compound  space group  system  theory  remark  result  experiment
rhombohedral CrSc3O6  R-3  -  BLYP  -  lattice constant a 8.900 Å; lattice constant c 10.370 Å  a = 8.82, c = 10.22 Å
double perovskite TiMgLa2O6  -  structure from r2SCAN relaxation  r2SCAN0  -  calculated band gap 6.02 eV  -
B1 BaO  -  -  B3LYP  -  TO phonon at Γ 99.4 cm⁻¹  zone-centre TO phonon 132 cm⁻¹ (cubic)
zinc-blende CuCl  -  -  GGA-PBE  -  calculated band gap 0.53 eV  band gap 3.3 eV (approximate)
Cu2ZnSiS4  Pmn21  -  GGA-PBEsol  -  calculated band gap 1.36 eV  band gap 3.25 eV (orthorhombic, wurtzite-derived)
rutile-type CoF2  -  -  r²SCAN  -  cohesive energy 4.39 eV per atom  cohesive energy 4.37 eV per atom (heats of formation)
rock-salt AgF  -  -  MS2  the same as its TO mode, since it is a metal in this method  LO phonon at Γ 187 cm⁻¹  zone-centre LO phonon 9.6 THz (NaCl structure)
α-MoSi2  -  -  MACE-MPA-0 (a learned potential that was trained on PBE), at its own relaxed structure and not DFT's  -  formation energy -0.51 eV/atom  formation enthalpy -132 kJ/mol (298 K, Knudsen effusion)
trigonal Cd2EuP2  P-3m1  -  GGA-PBE  -  lattice constant a 4.360 Å; lattice constant c 7.073 Å  a = 4.325, c = 7.177 Å (trigonal CaAl2Si2-type, 298 K, XRD)
orthorhombic Eu3Sb4S9  Pnma  -  GGA-PBE  -  spin moment of Eu 6.73 μB  -
CsTmCdTe3  Cmcm  -  LDA  -  formation energy -1.06 eV/atom  -
monoclinic LaSbS2Br2  P21/c  -  GGA-PBE  -  lattice constant a 8.768 Å; lattice constant b 9.382 Å; lattice constant c 18.554 Å; cell angle β 103.31 degrees  -
tetragonal La5Si3  I4/mcm  -  GGA-PBE  -  formation energy -0.60 eV/atom  -
skutterudite IrSb3  -  -  HSE06+D3  -  formation energy -0.48 eV/atom  formation enthalpy -182 kJ/mol, or -0.4716 eV/atom (powder, high-temperature direct synthesis calorimetry)
Y3Fe5O12  Ia-3d  -  PBE+U  -  elastic constant C33 237 GPa; elastic constant C44 68.1 GPa; elastic constant C66 68.1 GPa  C44 76.6 GPa (garnet, 298 K)
rock-salt LaN  Fm-3m  on the r2SCAN structure  RPA  -  formation energy -1.37 eV/atom  formation enthalpy -299.4 kJ/mol (298 K)
tetragonal Pb2RbBr5  I4/mcm  using the r2SCAN-rVV10 relaxed structure  r2SCAN with spin-orbit coupling  -  calculated band gap 2.77 eV  optical gap 3.51 eV (tetragonal layered, powder, optical absorption spectroscopy)
spodumene (AlLiSi2O6)  -  -  vdW-DF3-opt2  -  lattice constant a 9.548 Å; lattice constant b 8.400 Å; lattice constant c 5.244 Å; cell angle β 110.45 degrees  a = 9.465, b = 8.393, c = 5.219 Å (single crystal, single-crystal XRD at ambient pressure, on the paper's own axes)
cubic Laves phase Ir2Gd  -  -  GGA-PBEsol  -  lattice constant a 7.512 Å  a = 7.55 Å (C15 Cu2Mg type)
cubic Cr23C6  Fm-3m  -  r2SCANh  -  volume 11.8 Å³/atom  volume 10.41 Å³/atom (diffraction)
rhombohedral Fe2YbO4  R-3m  -  r2SCAN+D3  in its own antiferromagnetic order  magnetic moment 0.00 μB/atom  -
half-Heusler CoTiSb  F-43m  -  revPBE+D3  -  lattice constant a 5.787 Å  a = 5.882 Å (half-Heusler, MgAgAs type, ceramic, 300 K, X-ray powder diffraction with Ge standard)
aragonite CaCO3  Pnma  using the r2SCAN-rVV10 relaxed structure  r²SCAN  of the electrons alone, at long wavelengths  refractive index 1.67; birefringence 0.161  refractive index 1.633 (aragonite, single crystal, at 589 nm, mean of principal indices), size of the birefringence 0.155 (aragonite, at 589 nm, biaxial, gamma minus alpha)
magnetoplumbite (Fe12PbO19)  -  -  revPBE+D3  D3 may have made this false  magnetic moment 0.62 μB/atom  saturation moment per atom 0.625 μB (magnetoplumbite)